Computed values

Experimentally, B2Ba2CaO6 (C2/m) has a = 9.636, b = 5.432, c = 6.635 Å (crystal structure determination by diffraction, on the paper's own axes). With PBEsol, we obtain for B2Ba2CaO6 (space group C2/m) (-3% (001) biaxial strain) a lattice constant a of 9.366 Å, a b of 5.261 Å, a unit-cell edge length c of 6.683 Å, a mass density of 4.901 g/cm^3, an avg. NN distance r_NN of 1.702 Å and a d_min(O–first shell) of 1.379 Å. Calculations on CdI2-type I2Mn (under 4 GPa pressure) with rev-vdW-DF2 (remark: not the ground state; without LO-TO splitting) yield a top zone-centre optical mode of 194 cm-1. With PET-OMat-S (machine-learned potential), we obtain for Ir2Pd2Si3Ge (space group Pm) (remark: without LO-TO splitting) a top zone-centre optical mode of 395 cm-1. Calculations on O2Sn (space group P42/nmc) with PET-OMAD-S (machine-learned potential) (remark: doubtful: the cell is unstable against strain in DFT) yield a C11 of 252.8 GPa, a C12 of 245.1 GPa, a C13 of 74.80 GPa, a C33 of 195.9 GPa and a C44 of -18.47 GPa. With PBEsol, we obtain for Cr4MgNiO8 (space group F-43m) (+1.2% (111) biaxial strain) a lattice constant a of 8.317 Å, a mass density of 4.839 g/cm^3, an avg. NN distance r_NN of 1.974 Å, a d_min(O–first shell) of 1.970 Å, a longest O–X distance (X = first-shell neighbor) of 1.989 Å and an out-of-plane strain normal to (111) of -1.432 %. Calculations on alpha-Y (uniaxial strain ∥ [11-20]: +1.5%) with BLYP yield a lowest q = 0 optical phonon frequency ν_opt (minus sign if imaginary) of 84.36 cm-1. With PBE, we obtain for ordered Cd0.8Zn0.2Te (space group Imm2) (-1.5% (001) biaxial strain) a lattice constant a of 4.542 Å, a b of 22.75 Å, a unit-cell edge length c of 6.653 Å, a mass density of 5.569 g/cm^3, an avg. NN distance r_NN of 2.780 Å and a d_min(Cd–first shell) of 2.841 Å. Calculations on GeMoSi5W2 (space group Cm) (uniaxial strain ∥ [001]: -1.5%) with PBE yield a lattice constant a of 8.574 Å, a b of 3.257 Å, a unit-cell edge length c of 9.597 Å, a mass density of 9.040 g/cm^3, an avg. NN distance r_NN of 2.613 Å and a d_min(Ge–first shell) of 2.631 Å. With PBE+D3(BJ), we obtain for PtSe4Zr (space group P2/c) (-0.5% (100) biaxial strain) a lowest q = 0 optical phonon frequency ν_opt (minus sign if imaginary) of -59.92 cm-1. Calculations on LaGa2 (space group P6/mmm) with PBE yield a D(E) averaged from about 0.2 eV below to about 0.2 eV above E_F of 0.541 states/eV per atom and an average v_F of 4.603 10⁵ m/s. With r2SCAN, we obtain for Mg5Se6Zn (space group P4/mmm) an E_form of -1.30 eV atom⁻¹. With PBEsol+D3, we obtain for MgCd3S2Se2 (space group P3m1) an effective mass of electrons of 0.12 m_e. With PBEsol, we obtain for ordered W0.5Mo0.5S3 (space group Pmma) (remark: doubtful: it relaxed to a cell whose proportions differ from the given one's by over 8%) a D(E) averaged from about 0.4 eV below to about 0.4 eV above E_F of 0.297 states/eV per atom. With PBE+rVV10L, we obtain for CdHgBe2S4 (space group P3m1) a cell volume per atom of 19.7 Å^3/atom. Calculations on Cu2FeGeTe4 (space group I-42m) (at 4 GPa) with PET-OMat-S (machine-learned potential) yield a cell volume per atom of 25.0 Å^3/atom. With LDA (VWN), we obtain for Pb4S2SeTe (space group Pm) (+0.75% biaxial strain in the (100) plane) (remark: doubtful: the gap is so narrow that the bands may be inverted) an effective mass of electrons of 0.26 m_e. Calculations on MoSTe (space group R3m) (+3% biaxial (0001) strain at constant perpendicular cell length) with GW (G0W0@PBE) yield a theoretical E_g (direct) of 1.526 eV. With PBE, we obtain for SrPbCl4 (space group R-3m) a compression modulus of 35 GPa. Calculations on O6Si2Sn (space group C2) (under 6 GPa pressure) with PBE yield an effective mass of electrons of 0.53 m_e. With PBE, we obtain for ordered YTa0.5Nb0.5O4 (space group P2) (uniaxial strain ∥ [010]: +1.5%) an effective mass of electrons of 3.44 m_e. Calculations on Ga7P4As3 (space group R3m) with PBE yield a theoretical bandgap energy of 0.80 eV. With PBEsol, we obtain for AlCGaO (space group P63mc) (remark: doubtful) an ε_s of 23.6. Experiment gives ZnSe0.5Te0.5 (alloy, F-43m) a band gap of 2.12 eV. With HSE06@PBE, we obtain for Zn2SeTe (space group P3m1) a theoretical bandgap energy of 1.36 eV. With PBE, we obtain for B4Ru (space group Pnnm) a mass density of 5.811 g/cm^3, an avg. NN distance r_NN of 1.803 Å, a lattice constant a of 4.757 Å, a b of 5.539 Å, a unit-cell edge length c of 3.130 Å and a mean distance between the ruthenium site and the 12 closest atoms of 2.250 Å. Experiment gives unstrained SnS (alpha) a bulk modulus of 36.6 GPa. Calculations on rock-salt SnS (space group Fm-3m) (on the lattice of PbS) with PBEsol yield a compression modulus of 44 GPa. With r2SCAN, we obtain for NaO3P (space group R-3c) (-1.5% (0001) biaxial strain) an energy difference ΔE with respect to the unstrained lattice of 2.059 meV per atom and an average of the two in-plane principal stresses (tension taken as positive) of -1.438 GPa. In the lab, unstrained MgSiN2 (Pna21) shows a density of 3.12 g/cm³ (X-ray density, X-ray powder diffraction). With PBE, we obtain for chalcopyrite MgSiN2 (space group I-42d) (-1.5% uniaxial strain along [110]) a lattice constant a of 4.584 Å, a unit-cell edge length c of 8.180 Å, a mass density of 3.107 g/cm^3, an avg. NN distance r_NN of 1.844 Å, a d_min(N–first shell) of 1.760 Å and a longest N–X distance (X = first-shell neighbor) of 1.762 Å. In experiments on InN (P63mc), the formation enthalpy is -17 kJ/mol. Calculations on w-InN with LDA yield an E_form of -0.21 eV atom⁻¹. Calculations on ordered Cd0.5Hg0.5S (space group P3m1) (+1.6% (10-10) biaxial strain) with LDA yield an energy difference ΔE with respect to the unstrained lattice of 3.036 meV per atom and an average of the two in-plane principal stresses (tension taken as positive) of 1.240 GPa. Calculations on Ti3Co2Al2 (space group C2/m) with MACE-MPA-0 (machine-learned potential) yield a compression modulus of 146 GPa. As measured, unstrained In6Se7 (P21) has a volume of 25.55 Å³/atom (diffraction). Calculations on In6Se7 (space group P21/m) (uniaxial strain ∥ [100]: -1%) with PBEsol yield a cell volume per atom of 25.2 Å^3/atom. With PBEsol, we obtain for ordered In0.25Ga0.75As (space group Pm) an E_rel (reference: Cm ordering, 42% unlike pairs) of -2.410 meV per atom.